Crystal, Symmetry, Case, Functional, Result, measured
Na5GdO4, Pmmn, -, PBE+U, maximum spin magnetic moment on a single atom 6.860 μ_B, -
FeInO2Cl2, -, sheet, revPBE, maximum spin magnetic moment on a single atom 3.779 μ_B, -
Cs2MnS2, "Ibam, orthorhombic", +1.5% [001] uniaxial strain, DFT (PBE), maximum spin magnetic moment on a single atom 4.082 μ_B, -
Ba4MnTaO8, "Cmmm, orthorhombic", -, DFT (r2SCAN), maximum spin magnetic moment on a single atom 3.750 μ_B, -
FeIr, R-3m, +3% biaxial strain in the (0001) plane, DFT (PBE), maximum spin magnetic moment on a single atom 2.631 μ_B, -
Cs3CoBr5, I4/mcm, -, rSCAN, maximum spin magnetic moment on a single atom 2.460 μ_B, -
MnCoF4, "Cmm2, orthorhombic", "uniaxially strained by +1.6% along [010], zero transverse strain", DFT (PBE), maximum spin magnetic moment on a single atom 4.550 μ_B; strain energy E_s 1.094 meV atom⁻¹; σ_uniaxial (tensile > 0) 2.390 GPa, -
LiMnO2, "P-1, triclinic", -, DFT (PBE), maximum spin magnetic moment on a single atom 3.477 μ_B, "LiMnO2 (Pmmn): ordered moment 3.69 μB (for Mn, 11 K, neutron powder diffraction)"